DFT results

## Li2CaPbBr6 [R3]
r2SCAN results
min. optical phonon freq. at Γ (imag. as negative): 47.95 cm^-1

## ordered Ga₀.₂Al₀.₈N [Imm2], +0.5% axial strain in the [100] direction
r2SCAN results
min. optical phonon freq. at Γ (imag. as negative): 166.8 cm^-1
directionally averaged lattice thermal conductivity κL at room temperature: 112.6 W/m·K
isotropic average of the lattice thermal conductivity tensor at room temperature in the absence of isotopic disorder: 116.3 W/m·K

## Cs4STe [R-3m]
PET-OMat-S (machine-learned potential) results
bulk elastic modulus: 11 GPa

## ordered NaBr₀.₅Cl₀.₅ [P4/mmm], superlattice period 3 + 3
HSE06+BSE results
n(589 nm) with excitonic effects: 1.862

## ordered Mg₀.₄Cd₀.₆Te [R3m], -3% (101̄0) biaxial strain
AM05 results
computed energy gap: 1.1 eV
observed: Mg0.4Cd0.6Te (alloy, F-43m): band gap 2.35 eV (film, 5 K)

## NiSi₂ [Fm3̄m], +1.2% (111) biaxial strain
MACE-MPA-0 (machine-learned potential) results
min. optical phonon freq. at Γ (imag. as negative): 250.2 cm^-1

## ScCu₃AuSn [R3m]
GAM results
remark: doubtful: it relaxed to a cell whose proportions differ from the given one's by over 8%
density of states N(E) averaged over approximately EF ± 0.4 eV: 0.623 states/eV per atom
alloy formation enthalpy from the F4̄3m parent compounds ScCu₄Sn and ScAu₄Sn: -5.756 meV/atom

## Ag2CuAsO4 [P1]
PBEsol results
average volume per atom: 13 A^3/atom

## TaPtIn [F-43m]
MS2 results
computed minimum direct band gap: 1.067 eV

## Na₂ThAs₂ [P3̄m1], -1.2% (112̄0) biaxial strain
LC-ωPBE results
computed energy gap: 6.0 eV

## MgZn₂Se₃ [P3m1]
PBEsol results
static refractive index n(0) averaged over directions: 2.541

## AgGaGeSe4 [I-4], on the lattice of AgGaSiSe4
HSE06 results
computed minimum direct band gap: 2.285 eV
observed: unstrained Ag0.5Ga0.5Ge0.5Se2 (alloy, I-42d): band gap 1.86 eV

## In2Al2N3Sb [Cm]
SevenNet-l3i5 (machine-learned potential) results
min. optical phonon freq. at Γ (imag. as negative): 45.48 cm^-1

## SrNi2Cd [R-3m]
LDA results
average volume per atom: 20 A^3/atom

## Ta₂AlC [R3m], in the Ta₂InC lattice
HSE06 results
computed energy gap: 0.0 eV
observed: unstrained Ta2AlC (211 MAX phase, P63/mmc): band gap 0 eV (a metal, no gap)

## Cu₃N [Pm3̄m]
r2SCAN results
computed energy gap: 0.2 eV
observed: band gap 1.75 eV

## ScAlSi [P-62m]
AM05 results
density of states N(E) averaged over approximately EF ± 0.2 eV: 0.433 states/eV per atom

## CdZn₅STe₃Se₂ [Cm]
PET-OMAD-S (machine-learned potential) results
bulk elastic modulus: 53 GPa

## Hf₂Nb₂CN₃ [Pmmm]
PBEsol results
density of states N(E) averaged over approximately EF ± 0.2 eV: 0.367 states/eV per atom
arithmetic mean of the Voigt and Reuss shear moduli: 177.2 GPa
E_Hill: 442.8 GPa
Poisson's ratio (Hill): 0.249
polycrystalline P-wave velocity: 6.903 km s⁻¹
shear sound speed (polycrystalline): 3.990 km s⁻¹

## ZrAuAl5 [P4/mmm]
MS2 results
average volume per atom: 18 A^3/atom

## Cd2ZnSe3 [Cc]
HSE06 results
computed energy gap: 1.7 eV
observed: Cd2ZnSe3 (alloy, P63mc): band gap 1.99 eV (295 K, photoluminescence)

## YNbO₄ [Cmc2₁]
TM results
average volume per atom: 13 A^3/atom
observed: YNbO4 (C2/c): volume 12.36 Å³/atom (diffraction)

## CdS [P4₂/mnm], -3.6% axial strain in the [110] direction
r²SCAN+D4 results
mean high-frequency relative permittivity: 5.207
static refractive index n(0) averaged over directions: 2.282
observed: unstrained CdS (hexagonal, P63mc): electronic permittivity 5.3 (298 K); unstrained CdS (phase not stated): refractive index 2.51 (at 589 nm, hexagonal form)

## Ga3P2As [P3m1], +3% biaxial strain in the (0001) plane
PBEsol+D3(BJ) results
ΔE vs. the undeformed cell: 20.92 meV/atom
mean biaxial stress (tension positive): 5.125 GPa